LAK gives Sn$_2$CuAg$_2$Ni$_3$ in Pmm2, No. 25 (+3% biaxial strain in the (001) plane) an electronic DOS in a window of about ±0.2 eV centered on the Fermi energy of 0.454 states/eV per atom.
DFT-r2SCAN predicts that ordered Sc$_{0.5}$In$_{0.5}$N in P-3m1, No. 164 (remark: doubtful: it includes the strain energy of another functional's geometry) has an enthalpy of formation of -1.07 eV/atom.
DFT-PBEsol predicts that GaAuLi$_2$ in F-43m, No. 216 has a volume of 14.7 Å^3/atom. Experimentally, GaAuLi2 (F-43m) has a volume of 14.81 Å³/atom (diffraction).
DFT-PBEsol gives ordered MnSe$_{0.5}$Te$_{0.5}$ in P3m1, No. 156 (remark: not the ground state) a C33 of 67.73 GPa, a C44 of 6.27 GPa, a largest local magnetic moment (spin contribution) of 4.611 μB, a Poisson's ratio (Hill) of 0.427, a polycrystalline longitudinal sound velocity of 3.554 km s⁻¹ and a transverse wave speed c$_T$ in a polycrystalline solid of 1.266 km s⁻¹.
DFT-r2SCAN gives CsRbPtI6 in F-43m (remark: doubtful: it includes the strain energy of another functional's geometry) an enthalpy of formation of -1.10 eV/atom.
DFT-PBE predicts that ZrMg$_4$SiO$_8$ in C2/m, No. 12 has a volume of 11.0 Å^3/atom.
revTPSS gives CdCs$_2$Se$_2$O$_6$ in R-3m, No. 166 an enthalpy of formation of -1.26 eV/atom.
DFT-PBE gives V2Se5 in I4/mmm (at 1.5 GPa) an electronic DOS in a window of about ±0.2 eV centered on the Fermi energy of 0.745 states/eV per atom.
rev-vdW-DF2 predicts that TiTaAlC in P-3m1 (+3% biaxial strain in the (0001) plane) has an electronic DOS in a window of about ±0.2 eV centered on the Fermi energy of 0.311 states/eV per atom.
SevenNet-l3i5 (machine-learned potential) gives In2PSb in R3m a bulk elastic modulus of 43 GPa.
DFT-PBE predicts that cubic In$_2$CdS$_4$ (on the lattice of MgIn2S4) has a hole effective mass (harmonic mean over directions) of 0.906 m_0. Experimentally, unstrained In2CdS4 (Fd-3m) has a hole mass of 0.3 m_e.
PW91 predicts that AlYN$_2$ in P3m1, No. 156 (on the lattice of InAlN2) has a calculated E$_g$^dir of 2.654 eV.
DFT-PBEsol predicts that Al$_5$GaP$_6$ in Cm, No. 8 has a volume of 20.4 Å^3/atom.
GLLB-SC predicts that cubic double perovskite WZnBa$_2$O$_6$ (-2.4% uniaxial strain along [110]) (remark: doubtful) has a hole effective mass (harmonic mean over directions) of 0.871 m_0.
DFT (LDA) gives ordered Sn$_{0.5}$Ge$_{0.5}$O in Cm, No. 8 a volume of 15.5 Å^3/atom.
GW (G₀W₀@PBEsol) gives fluorite HfO$_2$ (at 3 GPa) a calculated bandgap of 5.38 eV. When HfO2 (phase not stated) at ambient pressure is measured, the band gap is 5.8 eV (approximate value).
DFT-PBEsol gives OsHfSi in P-62m, No. 189 (+1.2% uniaxial strain along [11-20]) a strain energy of 2.172 meV/atom and an applied uniaxial stress (σ > 0 for tension) of 3.770 GPa.
DFT-PBEsol predicts that GaMnNi$_2$ in I4/mmm, No. 139 (+3% uniaxial strain along [100], other dimensions held) has a mean distance to the closest neighbouring atom of 2.498 Å, a minimum first-shell distance around Ni of 2.496 Å and a longest center-to-vertex distance in the Ni coordination polyhedron of 2.678 Å.
GFN1-xTB (tight binding) gives B4NPAs2 in Pmm2 (at 6 GPa) a volume of 12.6 Å^3/atom.
LAK predicts that Hf2SeTe3 in P3m1 has an electronic DOS in a window of about ±0.2 eV centered on the Fermi energy of 0.144 states/eV per atom.
DFT (LDA) gives SnZrBa$_2$O$_6$ in P4/mmm, No. 123 (remark: doubtful) a hole effective mass (harmonic mean over directions) of 1.086 m_0.
DFT-PBEsol gives anti-CdCl2-type Cs2O in R-3m (+1% biaxial strain in the (0001) plane) (remark: without LO-TO splitting) an ω$_{max}$(Γ) of 281 1/cm.
PBEsol0 gives AlGa$_2$Sc$_3$N$_6$ in Cm, No. 8 (+1.6% biaxial strain in the (100) plane, other dimensions held) a calculated bandgap of 3.99 eV.
rev-vdW-DF2 gives beta-SnS in Cmcm, No. 63 (-2.4% uniaxial strain along [001]) a volume of 23.9 Å^3/atom. As measured, unstrained SnS (Pnma) has a volume of 24.19 Å³/atom (diffraction).